Computed values

Crystal  Symmetry  Case  Method  Volume [Å3/atom]  experiment
cobalt tin antimonide (Co<sub>4</sub>SnSb<sub>12</sub>)  No. 204  -  r²SCAN  22.4  -
lithium indium iodide (LiInI<sub>2</sub>)  No. 122  -  HSE06+D3  35.5  -
anti-CdCl2-type cesium monoxide  No. 166  -  HSE06+D3  30.7  volume = 33.10 Å³/atom (diffraction)
ScSb3Te6  R-3m  -  r2SCAN+rVV10  32.4  -
lithium thallium calcium oxide (LiTlCa<sub>2</sub>O<sub>4</sub>)  No. 139  -  r2SCAN+rVV10  12.9  -
thallium niobium vanadium oxide (TlNbV<sub>2</sub>O<sub>8</sub>)  No. 57  -  r²SCAN  15.3  -
InAsS<sub>4</sub>  No. 82  -  r2SCAN+rVV10  25.3  -
strontium sulphate  No. 14  -  HSE06  13.1  SrSO4 (Pnma): volume = 12.79 Å³/atom (diffraction)
Ca<sub>3</sub>B<sub>2</sub>N<sub>4</sub>  No. 221  spin-unpolarized  r²SCAN  14.1  -
Cs3SbO4  Pmmn  -  r2SCAN+rVV10  24.6  -
aluminum rhenium oxide (AlReO<sub>4</sub>)  No. 13  -  r²SCAN  9.5  -
Cs<sub>2</sub>AlAsS  No. 12  -  HSE06+D3  31.7  -
HfGe<sub>4</sub>O<sub>10</sub>  No. 60  -  r²SCAN  10.2  -
Cu2C3Se2  P-3m1  -  r²SCAN  17.1  -
sodium thallium hafnium nitride (Na<sub>2</sub>TlHf<sub>6</sub>N<sub>9</sub>)  No. 162  -  PBEsol  13.2  -
LiCa<sub>6</sub>LaTi<sub>8</sub>O<sub>24</sub>  No. 6  -  r²SCAN  11.2  -
Mo4Cr4Re4Si23  C2  -  r²SCAN  12.8  -
CaSb<sub>6</sub>O<sub>4</sub>(PO<sub>4</sub>)<sub>4</sub>  No. 2  -  r²SCAN  13.8  -
Cd6GeTe8  Imm2  -  r2SCAN+rVV10  34.1  -
Mg12Zn3TcTe16  I-43m  -  r²SCAN  32.8  -
Cu<sub>2</sub>MgGeO<sub>4</sub>  No. 13  -  r²SCAN  10.9  -
AgCr2As2S4  P-3m1  -  r²SCAN  18.6  -
gallium(III) nitride  No. 61  -  r²SCAN  11.5  GaN (P63mc): volume = 11.52 Å³/atom (diffraction)
nickel iron telluride (NiFeTe)  No. 160  -  r²SCAN  16.9  -